Formula & Space group & Case & Theory & Remark & Average volume per atom [Å3/atom] & measured \\
\hline
strontium gold oxide (SrAu2O4) & I41/a & - & PET-OMat-S (machine-learned potential) & - & 14.6 & volume = 13.88 Å³/atom (diffraction) \\
YGaO2Te & P4mm & - & HSE06 & - & 18.0 & - \\
niobium diphosphide & C2/m & - & LDA & - & 15.4 & - \\
intermetallic Ca2Pd3Sn2 & R3m & - & HSE06 & - & 21.5 & - \\
dititanium carbide & P-3m1 & - & GAM & - & 13.1 & - \\
titanium iridium platinum germanide (Ti2IrPtGe2) & P-4m2 & - & PET-OMAD-S (machine-learned potential) & - & 17.2 & - \\
Hf2CoCuGe2 & P3m1 & - & MACE-MPA-0 (machine-learned potential) & - & 16.0 & - \\
dolomite-type BaB2TiO6 & R-3 & - & r2SCANh & - & 12.0 & volume = 11.92 Å³/atom (diffraction) \\
ScCo2Sn & Fm-3m & - & MACE-MPA-0 (machine-learned potential) & - & 14.8 & volume = 14.81 Å³/atom (diffraction) \\
Ge2N2O & Cmc21 & uniaxially strained by +1% along [010] & MACE-MPA-0 (machine-learned potential) & - & 14.2 & unstrained Ge2N2O (Cmc21): volume = 13.68 Å³/atom (diffraction) \\
intermetallic TiPd2Zn3 & P4mm & - & HSE06 & - & 14.8 & - \\
ScSF & P4/nmm & - & HSE06 & - & 13.7 & - \\
magnesium scandium oxide (MgSc2O4) & Imma & - & PET-OMAD-S (machine-learned potential) & - & 11.7 & - \\
Sc4PAsBi2 & P2/m & at 1 GPa & PBEsol & - & 22.0 & - \\
intermetallic V3Ir5 & Amm2 & - & MACE-MPA-0 (machine-learned potential) & - & 14.0 & - \\
oxygen & Cmcm & - & r2SCAN+D3(BJ) & doubtful & 11.6 & - \\
intermetallic Hf2Zr3Zn & P4/mmm & - & MS-B86bl & - & 21.4 & - \\
chromium palladium platinum nitride (Cr6PdPtN2) & Fm-3m & - & LDA & - & 10.7 & - \\
lithium indium oxide (Li5InO4) & P2/m & - & WC & - & 9.3 & - \\
intermetallic TaWPd2 & P4mm & - & vdW-DF3-opt1 & - & 15.7 & - \\
Ba2RuRhGe2 & P-4m2 & - & r²SCAN & doubtful: it relaxed to a cell whose proportions differ from the given one's by over 8% & 29.3 & - \\
Al6N5P & P31m & (0001) biaxial strain, ε = +2.4% & r²SCAN & - & 12.1 & - \\
intermetallic CdPdAu6 & I4/mmm & - & BLYP & - & 19.4 & - \\
magnesium copper selenide (Mg3Cu2Se5) & R-3m & - & PBEsol & - & 18.7 & - \\
ZrAu2Ga & I4/mmm & - & OFR2 & - & 17.8 & - \\
PdPtF6 & R-3 & -0.5% uniaxial strain along [0001] & OFR2 & - & 12.9 & unstrained PdPtF6 (R-3): volume = 13.11 Å³/atom (diffraction) \\
copper zinc telluride (CuZn3Te4) & P-43m & - & HSE06 & - & 28.0 & - \\
hafnium vanadium phosphide (HfV3P2) & I4mm & (110) biaxial strain, ε = -0.75% & HSE06 & - & 13.6 & - \\
intermetallic TaCr2Mn & F-43m & (111) biaxial strain, ε = +2.4% & r²SCAN & - & 13.1 & - \\
NbP & Cmcm & - & PBEsol & - & 14.9 & - \\
triiron silicide & Fm-3m & - & HISS & doubtful & 11.9 & volume = 11.34 Å³/atom (diffraction) \\
intermetallic La3YRh4 & Cm & - & MACE-MPA-0 (machine-learned potential) & - & 23.4 & - \\